Simulation summary

At the DFT-PBE level, Sr₂TiNbO₆ (space group P4/mmm, #123) shows an average DOS within approximately ±0.2 eV of the Fermi level of 0.209 states/eV per atom.
At the DFT (LDA) level, Sn₄SSe₃ (space group Pm, #6) (remark: doubtful) shows a hole eff. mass (directional harmonic avg.) of 0.224 m_0.
According to PET-MAD-S 1.6 (machine-learned potential), BaSnN₃ (space group Pm3̄m, #221) (at 6 GPa) has a lowest optical phonon frequency at Γ (imaginary shown as negative) of 135.8 cm^-1.
According to DFT-PBE, a sheet of Mg2GeSe6S has an average nearest-neighbor distance ⟨d_NN⟩ of 2.456 Å, a vertical distance between the top and bottom atoms of 3.678 Å, an a-axis length of 6.834 Å and a ⟨d⟩ from the Ge site to its 4 NNs of 2.360 Å.
At the DFT (LDA) level, SnGeO4 (space group P-3m1) shows a calculated bandgap energy of 1.90 eV.
At the EAM (force field) level, fcc Pt shows a B_0 of 281 GPa. As measured, it has a bulk modulus of 278.3 GPa (298 K, isothermal).
According to MS2, SnSi4C2Ge3 (space group Cm) (-1% uniaxial strain along [001]) has an average DOS within approximately ±0.2 eV of the Fermi level of 0.037 states/eV per atom.
At the DFT (LDA) level, Heusler Co₂FeSn (space group Fm3̄m, #225) shows a maximum site-projected spin moment of 2.695 μB.
According to DFT-PBEsol, GaScN₂ (space group P3m1, #156) (remark: doubtful: it includes the strain energy of another functional's geometry) has a formation energy from the elements of -1.30 eV/atom.
At the PBE+D3 level, wurtzite InSb (space group P6₃mc, #186) (+0.8% uniaxial strain along [1-100]) (remark: without LO-TO splitting) shows a highest optical phonon frequency at Γ of 174 cm^-1. In the lab, unstrained InSb (F-43m) shows a highest zone-centre phonon of 179.5 cm⁻¹ (300 K, THz-TDS and far-FTIR reflectivity).
At the DFT-PBE level, beta-FeB (space group Pnma, #62) (-1.2% biaxial strain in the (100) plane) shows an a-axis length of 5.482 Å, a length of lattice vector b of 2.913 Å, a lattice parameter c of 3.947 Å, a ρ of 7.026 g/cm^3, an average nearest-neighbor distance ⟨d_NN⟩ of 1.950 Å and a shortest Fe nearest-neighbour distance of 2.122 Å. In experiments on FeB (Pnma), a = 5.493 Å (polycrystal, XRD, on the paper's own axes). In experiments on unstrained FeB (Pnma), the density is 6.75 g/cm³.
According to vdW-DF-cx, W₄S₅Se₃ (space group P3m1, #156) (-1.5% biaxial strain in the (0001) plane) has an electron effective mass m* of 0.47 m_0.